DFT results

PBEsol run on C15 HfZn2 (Fd-3m) finished: D_calc = 10.86 g cm⁻³, mean nearest-neighbor separation = 2.704 Å, unit cell dimension a = 7.232 Å, Zn-site bond length averaged over the 6 nearest neighbours = 2.557 Å; vs experiment: a = 7.32 Å (diffraction)
PBEsol run on CsCl-type CaTl (Pm3̄m) finished: D_calc = 7.318 g cm⁻³, mean nearest-neighbor separation = 3.303 Å, unit cell dimension a = 3.814 Å, Ca-site bond length averaged over the 8 nearest neighbours = 3.303 Å; vs experiment: a = 3.85 Å (CsCl type)
PBEsol run on lithium selenoindate (R3̄m) finished: D_calc = 5.502 g cm⁻³, mean nearest-neighbor separation = 2.758 Å, unit cell dimension a = 3.896 Å, unit-cell edge length c = 19.26 Å, Li-site bond length averaged over the 6 nearest neighbours = 2.775 Å; vs experiment: LiInSe2 (orthorhombic, Pna21): density 4.47 g/cm³
PBEsol run on Al4As3P (P-43m) finished: D_calc = 3.389 g cm⁻³, mean nearest-neighbor separation = 2.415 Å, unit cell dimension a = 5.627 Å, average distance between P and its 4 nearest neighbours = 2.393 Å, average distance between As and its 4 nearest neighbours = 2.451 Å
PBEsol run on B2 PdCu (Pm3̄m), ε_biax = +2.4% in the (001) plane finished: D_calc = 10.76 g cm⁻³, mean nearest-neighbor separation = 2.575 Å, shortest Cu–neighbor distance in the first coordination shell = 2.575 Å, largest Cu–ligand distance in the first coordination shell = 2.575 Å, relative change in the (001) interplanar spacing = -3.744 %
PBEsol run on HfZr₂B₆ (R3̄m) finished: D_calc = 7.880 g cm⁻³, mean nearest-neighbor separation = 2.045 Å, unit cell dimension a = 5.448 Å, unit-cell edge length c = 10.47 Å, average distance between Hf and its 12 nearest neighbours = 2.517 Å, average distance between Zr and its 12 nearest neighbours = 2.519 Å
PBEsol run on half-Heusler ScNiSb, ε_biax = +0.75% in the (001) plane finished: D_calc = 6.737 g cm⁻³, mean nearest-neighbor separation = 2.623 Å, shortest Ni–neighbor distance in the first coordination shell = 2.623 Å, largest Ni–ligand distance in the first coordination shell = 2.623 Å, relative change in the (001) interplanar spacing = -0.430 %
PBEsol run on rock-salt LiCl (Fm-3m), +3.6% biaxial strain in the (001) plane finished: D_calc = 2.069 g cm⁻³, mean nearest-neighbor separation = 2.476 Å, shortest Li–neighbor distance in the first coordination shell = 2.476 Å, largest Li–ligand distance in the first coordination shell = 2.621 Å, relative change in the (001) interplanar spacing = -2.157 %; vs experiment: unstrained LiCl (rock-salt, Fm-3m): density 2.068 g/cm³ (298 K)